Formula & Symmetry & System & Functional & Remark & Result & observed \\
\hline
AgAl & P-6m2 & -1.6% biaxial strain in the (0001) plane & EAM (force field) & doubtful: it relaxed to a cell whose proportions differ from the given one's by over 8% & strain-induced change in total energy 6.104 meV atom⁻¹; mean in-plane stress σ_∥ (positive = tensile) -3.783 GPa & - \\
Cd7HgS8 & Cm & +2% biaxial strain in the (010) plane & CHGNet 0.3.0+D3(BJ) (machine-learned potential) & - & mean atomic volume 25.6 Å^3/atom & - \\
CSi2Sn & #25 & at 9 GPa & optB86b-vdW & - & electronic density of states near the Fermi level (within about 0.2 eV) 0.241 states/eV per atom; mean carrier speed at the Fermi energy 8.631 10⁵ m/s & - \\
rock-salt hafnium nitride & #225 & - & r2SCAN meta-GGA & - & electronic density of states near the Fermi level (within about 0.2 eV) 0.296 states/eV per atom; mean carrier speed at the Fermi energy 11.10 10⁵ m/s & - \\
WMoS4 & P-6m2 & - & r2SCAN meta-GGA & doubtful: it includes the strain energy of another functional's geometry & enthalpy of formation -0.97 eV atom⁻¹ & - \\
CuF2 & - & sheet, -1.2% biaxial strain in its plane & PBEsol+U & - & calculated VBM–CBM gap 2.97 eV & - \\
MgO2Sn & #11 & -0.5% biaxial strain in the (001) plane & GGA-PBEsol & - & mean atomic volume 15.8 Å^3/atom & - \\
NiPSc & #62 & - & DFT-LDA & - & electronic density of states near the Fermi level (within about 0.4 eV) 0.258 states/eV per atom & - \\
Hf2K2O5 & #52 & -2.25% biaxial strain in the (001) plane & PET-MAD-S 1.6 (machine-learned potential) & - & mean atomic volume 14.7 Å^3/atom & - \\
tetragonal barium titanate & - & - & GGA-PBEsol & without LO-TO splitting & highest Γ-point phonon frequency 524 1/cm & highest zone-centre phonon = 519 cm⁻¹ (polycrystal, Raman) \\
Sb2Se2Te & - & isolated sheet, +0.75% uniaxial strain in its plane, at right angles to a shortest lattice vector & HSE06@PBE & - & IP 5.73 eV & - \\
GaN5Sc3Y & #160 & - & GGA-PBE & doubtful: it includes the strain energy of another functional's geometry & enthalpy of formation -1.44 eV atom⁻¹ & - \\
CdMnSe2 & Cm & -0.8% biaxial strain in the (010) plane & PET-OMat-S (machine-learned potential) & - & mean atomic volume 27.6 Å^3/atom & - \\
SrGa2 (strontium digallide) & #191 & - & GGA-PBEsol & - & mean atomic volume 25.0 Å^3/atom & - \\
Bi2S3 (bismuth sulfide) & - & isolated sheet, +1.5% uniaxial strain along a shortest lattice vector & PBE+D3 & - & IP 6.48 eV & - \\
Co2GeHf3 & #227 & - & GGA-PBE & - & calculated band gap on the k-point mesh, which may exceed the true gap (0 if below 0.1 eV) 0.00 eV & - \\